* CsMnPO4 [Pnma]: PBE+U volume 19 Å³/atom
* MgSnPbBr6 [P312], under 2 GPa pressure: CHGNet 0.3.0 (machine-learned potential) volume 30 Å³/atom
* Mo4S3Se5 [P3m1], +1.6% biaxial strain parallel to (0001): PBE+D3(BJ) volume 19 Å³/atom
* Li2GeMoSe6 [R-3]: r²SCAN volume 21 Å³/atom
* cubic GaP: MACE-MPA-0 (machine-learned potential) volume 21 Å³/atom; vs observed: volume = 20.24 Å³/atom (diffraction)
* Ga4PAs3 [Amm2]: DFT-LDA volume 22 Å³/atom
* Be12Zr [I4/mmm]: PET-OMAD-S (machine-learned potential) volume 9 Å³/atom
* MoSiC2 [P3m1]: r²SCAN volume 12 Å³/atom
* CaMg2Bi2 [P-3m1]: PET-OMat-S (machine-learned potential) volume 31 Å³/atom; vs observed: volume = 29.57 Å³/atom (173 K, diffraction)
* cubic perovskite BaTiO3, +2% biaxial strain parallel to (001): PET-OMat-S (machine-learned potential) volume 13 Å³/atom; vs observed: unstrained BaTiO3 (Pm-3m): volume = 12.86 Å³/atom (diffraction)
* Pb3Sn2ZnS6 [P4mm], at 1.5 GPa: r²SCAN volume 24 Å³/atom
* Hf3ZrN4 [Imm2]: r²SCAN volume 12 Å³/atom
* ZrNbTi2Ge2Si6 [C2]: GGA-PBEsol volume 15 Å³/atom
* Nb2C [P-3m1], +2.4% biaxial strain in the (0001) plane: MACE-MPA-0 (machine-learned potential) volume 14 Å³/atom
* Zn2SSe [P3m1]: PET-OMat-S (machine-learned potential) volume 22 Å³/atom
* SiC [P6_3/mmc]: DFT-LDA volume 8 Å³/atom; vs observed: SiC (51-layer polytype, R3m): volume = 10.34 Å³/atom (diffraction)
* SnZnO2 [R-3m], under 12 GPa pressure: r²SCAN volume 12 Å³/atom
* wurtzite AlSb [P63mc], +0.75% biaxial strain in the (0001) plane: GGA-PBEsol volume 30 Å³/atom; vs observed: unstrained AlSb (F-43m): volume = 28.86 Å³/atom (diffraction)
* PtNi3SiGe3 [Pm]: r²SCAN volume 14 Å³/atom
* Hf3Si3N8 [Imm2], under 4 GPa pressure: DFT-LDA volume 11 Å³/atom
* Sr2HfNbO6 [P4/mmm], +2.25% strain applied along the [001] axis: PET-OMat-S (machine-learned potential) volume 14 Å³/atom
* CdZn4S5 [P3m1], +2% biaxial strain parallel to (0001): GGA-PBEsol volume 21 Å³/atom
* Hf3Zr2N5 [Immm]: PET-OMat-S (machine-learned potential) volume 12 Å³/atom
* Pt3Ga7 [Im-3m]: PET-OMAD-S (machine-learned potential) volume 17 Å³/atom
* Pb2ZrNbO6 [R3m]: MACE-MPA-0 (machine-learned potential) volume 15 Å³/atom
* R-Nb2O5, +2% biaxial strain parallel to (001): DFT-LDA volume 14 Å³/atom; vs observed: unstrained Nb2O5 (C2/m): volume = 14.64 Å³/atom (diffraction)
* Hf2GeSi3 [C2]: DFT-LDA volume 16 Å³/atom
* Pt2ReGa [Fm-3m]: SevenNet-0 (machine-learned potential) volume 16 Å³/atom
* MnFe2 [Fmmm]: PET-OMat-S (machine-learned potential) volume 11 Å³/atom
* NaSb2 [Fd-3m]: PBEsol+D3(BJ) volume 28 Å³/atom
* HfZrTiS6 [P3m1]: MACE-MPA-0 (machine-learned potential) volume 18 Å³/atom
* greenockite (CdS): GGA-PBEsol volume 25 Å³/atom; vs observed: volume = 25.12 Å³/atom (diffraction)